Computed values

formula; symmetry; system; lab value; theory; remark; result
Cs2LiAlCl6; Fm-3m; at 0.5 GPa; -; r2SCAN+D4; -; volume 25 Å^3/atom
Ta2Nb2CN; P3m1; -; -; hybrid DFT (HSE06); -; ΔE_f -0.8 eV atom⁻¹
Cs2OsO2F4; C2/m, No. 12; -; -; DFT (PBEsol); -; theoretical electronic band gap 1.2 eV
Ta3AuZn2 intermetallic; P4/mmm, No. 123; same cell size and shape as Ta3CuZn2; -; hybrid DFT (HSE06); -; mean density of states in a window of roughly ±0.2 eV centred on E_F 0.346 states/eV per atom
Nb2IrZn; P4/mmm; -; -; hybrid DFT (HSE06); doubtful: it includes the strain energy of another functional's geometry; ΔE_f -0.3 eV atom⁻¹
rubidium mercury gold sulfide (RbHgAuS2); Cmme, No. 67; -; -; DFT (PBEsol); -; ΔE_f -0.5 eV atom⁻¹
strontium yttrium ruthenium germanide (SrYRu2Ge2); P4mm, No. 99; -; -; PET-OMAD-S (machine-learned potential); -; volume 21 Å^3/atom
HgBiOSe; C2, No. 5; same cell size and shape as HgBiOS; -; DFT (r2SCAN); -; "lowest Γ-point phonon frequency excluding acoustic modes (imaginary reported as negative) 20.46 cm^-1; direction-averaged optical dielectric constant 10.38; directionally averaged long-wavelength refractive index 3.222"
aluminum tin oxide (AlSnO3); P-31m, No. 162; -; -; MS-PBEl; -; hole effective mass (harmonic mean over directions) 0.493 mₑ
ordered Hg0.25Mg0.75S0.25Te0.75; P3m1, No. 156; -; -; DFT (PBEsol); -; Debye temperature derived from elastic moduli 174.2 K
gamma′-TiCo3; -; -1.2% (110) biaxial strain; -; PBEsol+DMFT; -; "largest screened d-shell local moment in the paramagnetic phase 0.370 μ_B; largest instantaneous d-electron local moment 1.616 μ_B; QP mass enhancement 1.653"
zirconium molybdenum carbide (ZrMoC); P31m, No. 157; -; -; DFT (PBEsol); doubtful; electrical resistivity at 300 K 100 micro-ohm cm
titanium silver fluoride (TiAgF6); P-1, No. 2; -; -; vdW-DF; -; theoretical electronic band gap 0.3 eV
LaCo5Al2 intermetallic; I4/mmm, No. 139; -; -; SCAN; -; "mean density of states in a window of roughly ±0.2 eV centred on E_F 0.748 states/eV per atom; spin polarization around the Fermi energy -49.57 %; maximum atom-resolved spin moment 1.745 μ_B"
ruthenium tungsten oxide (RuWO5); I4mm, No. 107; -; -; OFR2; -; "mean density of states in a window of roughly ±0.2 eV centred on E_F 0.488 states/eV per atom; spin polarization around the Fermi energy -24.48 %; maximum atom-resolved spin moment 0.665 μ_B"
Rb2RuO2Cl4; I4/mmm, No. 139; -; -; MACE-MPA-0 (machine-learned potential); -; ΔE_f -1.3 eV atom⁻¹
ordered Ba0.5Ca0.5O; P63/mmc, No. 194; -; -; N12; -; ΔE_f -2.6 eV atom⁻¹
Mn2B; I4/mcm; -; -; r2SCAN+SOC; -; mean density of states in a window of roughly ±0.2 eV centred on E_F 0.780 states/eV per atom
AlBN2; P-4m2, No. 115; shear strain of +2.25% between the [100] and [001] directions; -; HSE06+BSE; -; refractive index n at 589 nm with electron-hole interaction 2.220
ordered Mo0.5W0.5TiSiGe3; C2, No. 5; -; -; PET-OMAD-S (machine-learned potential); -; "modulus of rigidity (Hill average) 100.2 GPa; E_VRH 246.5 GPa; ω_max(Γ) of the simulation cell 352.3 cm^-1; mixing energy relative to WTiSiGe3 and MoTiSiGe3 in the C2 structure -0.454 meV/atom; Poisson's ratio (Hill) 0.230; longitudinal acoustic velocity (polycrystalline average) 5.921 km/s"
indium(II) sulfide (InS); C2/m, No. 12; -; InS (orthorhombic, Pnnm): band gap = 2.11 eV (single crystal, 10 K, optical absorption); DD-r2SCANH+SOC; -; theoretical electronic band gap 1.9 eV
ordered Ga0.5Al0.5N; R-3m, No. 166; under 1.5 GPa; -; PET-OMAD-S (machine-learned potential); -; volume 9 Å^3/atom
Cd3In2GaSb3S3; Cm, No. 8; -; -; MACE-MPA-0 (machine-learned potential); -; "modulus of rigidity (Hill average) 16.80 GPa; E_VRH 44.68 GPa; ω_max(Γ) of the simulation cell 256.1 cm^-1; mixing energy relative to CdGaSbS and CdInSbS in the R3m structure -0.693 meV/atom; Poisson's ratio (Hill) 0.330; longitudinal acoustic velocity (polycrystalline average) 3.623 km/s"
Os3Al; Fm-3m; -; -; DFT (PBEsol); -; lowest Γ-point phonon frequency excluding acoustic modes (imaginary reported as negative) 152.5 cm^-1